DFT results

According to SevenNet-l3i5 (machine-learned potential), Ag in Fm-3m has a volume of 18.1 Å³ per atom. In experiments on it, the volume is 17.06 Å³/atom (diffraction).
At the DFT-r2SCAN level, a neutral missing Rb atom in NaCl-type RbH (supercell size: 32 atoms) shows a computed widest gap near the Fermi level of 3.360 eV and a computed gap between filled and empty levels of 0.000 eV. Experiment gives undoped RbH (Fm-3m) an optical gap of 4.91 eV (at an unstated temperature, by optical transmission).
According to DFT-r2SCAN, Bi incorporated on the Sn sublattice in SnGeO4 in I-4m2, no. 119 (1/5 substitution) has a largest spin moment on one atom of 0.189 μB.
According to PBE+D3(BJ), a neutral missing S atom (site 1 of 8) in HfSn3S8 in Cm, no. 8 (24-atom supercell, elemental reference states) has a formation energy of 1.79 eV.
According to PET-OMAD-S (machine-learned potential), the (110) surface of fluorite-type CoSi2 in Fm-3m (9.4 Å film) has a surface energy of 1.94 J/m².
At the DFT-PBEsol level, a neutral Au vacancy in NaLiAu2Ge2 in Imm2 (24-atom cell, from the pure elements) shows a formation energy of 1.30 eV.
At the DFT-PBE level, MgZnF4 in Cmmm, no. 65 shows a computed smallest direct gap of 4.834 eV.
According to DFT-r2SCAN, Sn substituting for Al (site 1 of 2) in InAl5N6 in P31m (1 in 15) has a lattice constant a of 5.553 Å, a lattice constant c of 5.154 Å, a mean distance from the doped site to its 4 nearest neighbours of 2.133 Å and a change in volume per atom of 3.080 %.
At the DFT-PBE level, a (001)-oriented film of Pd (~14 Å thick, outermost Pd replaced by Rh) shows a mean distance to the nearest neighbour of 2.731 Å, a height between the outermost atoms of 11.60 Å and a distance from a replaced site to the nearest atom of the rest of the film of 2.689 Å.
According to DFT-PBEsol, Se substituting for S (site 1 of 3) in Pb3Sn2S5 in C2/m (1 in 15) has a computed widest gap near the Fermi level of 0.345 eV and a computed gap between filled and empty levels of 0.345 eV.
At the DFT-PBEsol level, the (110) surface of GaAlN2 in P4/mmm (4.1 Å film) shows a surface energy of 1.24 J/m².
At the DFT-PBE level, the (001) surface of CdSnO3 in Pnma (5.6 Å film) shows a mean distance to the nearest neighbour of 2.085 Å, a distance between the film's outermost nuclei of 4.633 Å and a shortest distance between two atoms of 1.992 Å.